[r2SCAN+U] CsCrF4 (P-1, no. 2): volume per atom = 17.8 Å3/atom; vs observed: CsCrF4 (P-62m): volume 17.28 Å³/atom (293 K, diffraction)
[PBE] KPbLuF6 (P-6, no. 174): density ρ = 6.77 g cm⁻³, energy relative to the most stable decomposition products = 39 meV per atom, energy of cohesion = 4.84 eV/atom
[r²SCAN] LiPd4Zn3 (P4/mmm, no. 123), without spin polarization: density ρ = 9.55 g cm⁻³, energy of cohesion = 3.37 eV/atom, D(EF) = 0.288 per eV per atom
[r2SCAN+U] K8Ni2Mo3O16 (C2, no. 5): calculated bandgap energy = 1.97 eV
[r2SCAN+rVV10] UVO5 (P2221, no. 17): volume per atom = 13.1 Å3/atom; vs observed: UVO5 (Pbcm): volume 13.01 Å³/atom (diffraction)
[r²SCAN] YMgPt2 (P63/mmc, no. 194): volume per atom = 19.4 Å3/atom
[r²SCAN] NiTeO3 (Pnma, no. 62): net magnetization = 0.00 μB per atom
[PBE] LiThZn2Si2 (P-3m1, no. 164): net magnetization = 0.00 μB per atom